| Formula | Symmetry | Case | Theory | Remark | Result | measured |
|---|---|---|---|---|---|---|
| TaNbRu2 | P4/mmm | - | PBEsol | doubtful | mean Fermi velocity ⟨v_F⟩ 3.848 10⁵ m/s | - |
| B33 ZrNi | - | - | EAM (force field) | doubtful: it relaxed to a cell whose proportions differ from the given one's by over 8% | volume per atom 15.8 Å³/atom | volume 16.65 Å³/atom (diffraction) |
| AuInTe2(11-20) surface | R3m, No. 160 | 9.1-Å-thick slab | PBEsol | - | ⟨d_NN⟩ 2.717 angstrom; slab thickness d between the centres of the outermost atoms 7.810 angstrom; smallest interatomic separation 2.629 angstrom | - |
| Ga2Al2Sb3As | Fmm2 | - | PET-MAD-S 1.6 (machine-learned potential) | - | formation enthalpy -0.30 eV per atom | - |